Calculated properties

VCoNiSi6 in I4mm, (100) surface, 7.2 Å film
functional: LDA
work function: 4.81 eV

Nb2C in P-3m1, (10-10) surface, 16.3 Å film
functional: GGA-PBE
work function: 3.27 eV

BaSrCuO3 in Imm2
functional: GGA-PBEsol
volume: 15.7 Å³ per atom

Nb2AlC MAX phase, neutral V_{Nb} center, 32 atoms per supercell, pure elements as reference
functional: GGA-PBE
formation energy: 3.98 eV

TiSiO4 in F-43m, neutral V_{Ti} center, 24 atoms per supercell, pure elements as reference
functional: GGA-PBEsol
formation energy: 17.33 eV

ZrSnHf2Si4O16 in Immm
functional: r²SCAN
bulk modulus: 261 GPa

RhAl2 in P4/mmm, neutral N_{i} center, 24-atom cell, Al-rich growth conditions
functional: SevenNet-0 (machine-learned potential)
formation energy: -0.30 eV

TiCu in P-6m2, (11-20) face, 8.1 Å thick film
functional: GGA-PBE
density of states within about 0.2 eV of the Fermi level: 1.217 states/eV per atom

In2Te3 in R-3m, sheet, 1 ML
functional: r²SCAN+rVV10
work function: 5.59 eV

ordered Mg0.5Zn0.5O in R-3m, neutral V_{O} center (next to 6 Mg), 32 atoms per supercell, pure elements as reference
functional: vdW-DF-C09
remark: doubtful: it includes the strain energy of another functional's geometry
formation energy: 7.42 eV

monoclinic CoGe, (100) face, 11.3 Å thick film
functional: r²SCAN
density of states within about 0.2 eV of the Fermi level: 0.602 states/eV per atom

PbSnSSe in Pmm2, neutral S vacancy, 32-atom cell, from the pure elements
functional: GGA-PBE
formation energy: 1.75 eV

NbV5Sn2 in P-4m2
functional: GGA-PBE
remark: doubtful
density of states within about 0.4 eV of the Fermi level: 1.174 states/eV per atom

4H-SnS2 in P63mc, sheet, 3 layers
functional: PBE+D3(BJ)
ionization potential: 6.66 eV
experiment: SnS2 (P-3m1): ionisation energy 6.44 eV (single crystal, 300 K, slight surface contamination, possible band bending, XPS)

HfPdBi in I4mm, (110) face, 9.6 Å thick film
functional: GGA-PBE
surface energy: 0.96 J/m²

Mg9Te8S in Cm, middle impurity pair
functional: PET-MAD-S 1.6 (machine-learned potential)
interaction energy of the pair (negative for attraction): -0.107 eV

HFeSe2 in Pnma, (100) face, 17.9 Å thick film
functional: SevenNet-0 (machine-learned potential)
surface energy: 0.19 J/m²

Fe2Ni3 in C2/m, (100) surface, 3.6 Å film
functional: LDA
net magnetic moment: 1.57 μB per atom

PbTe in Fm-3m, (110) face, 9.0 Å thick film
functional: RPBE
remark: doubtful: it includes the strain energy of another functional's geometry
surface energy: 0.16 J/m²

Ga2AsSb in P3m1, (11-20) surface, 10.6 Å film
functional: HSE
computed band gap: 1.30 eV
experiment: bulk GaAs0.5Sb0.5 (alloy, F-43m): band gap 0.81 eV

Na2ZnHfO4 in C2/m
functional: GGA-PBEsol
formation energy: -2.29 eV per atom

Pt7PdGeSi7 in Pm, neutral Si vacancy (site 4 of 5), 32-atom cell
functional: r²SCAN
mean outward shift of the defect site's first shell of neighbours: 0.008 Å
largest shift of a host atom: 0.136 Å

vysotskite (PdS), As_{S} center, 1-in-16 replacement
functional: GGA-PBEsol
substitution energy: 1.13 eV

TaWS3Se in C2/m
functional: r²SCAN+rVV10
remark: doubtful
density of states within about 0.4 eV of the Fermi level: 0.405 states/eV per atom

SnSi2Ge3 in P3m1, (11-20) face, 6.2 Å film with H-terminated surfaces
functional: GGA-PBE
surface energy relative to the bulk and H2 molecules: 0.217 J/m²

InOCl in Pmmn, sheet, 1 ML
functional: PBEsol+D3
ionization potential: 7.68 eV

NbSi4C5 in Cm, N_{C} center (next to 4 Si), 1-in-25 replacement
functional: GFN1-xTB (tight binding)
density of states within about 0.4 eV of the Fermi level: 0.374 states/eV per atom

WSSe in R3m, sheet, 3L
functional: rSCAN
computed band gap: 0.34 eV
experiment: WSSe (R3m): optical gap 1.84 eV (film, 1 layer, photoluminescence band centre)

ZrO2 in P42/nmc, (100) face, 9.0 Å thick film
functional: HSE06@PBE
ionization potential: 6.26 eV

Li2PdO2 in Immm, (010) face, 3.8 Å thick film
functional: HSE06@PBE
computed band gap: 3.00 eV

ordered CoGe0.5Si0.5 in P21, (001) face, 9.0 Å thick film
functional: LDA
surface energy: 2.46 J/m²

ordered W0.5Mo0.5 in P21/m, (001) face, 5.2 Å thick film
functional: LDA
work function: 4.42 eV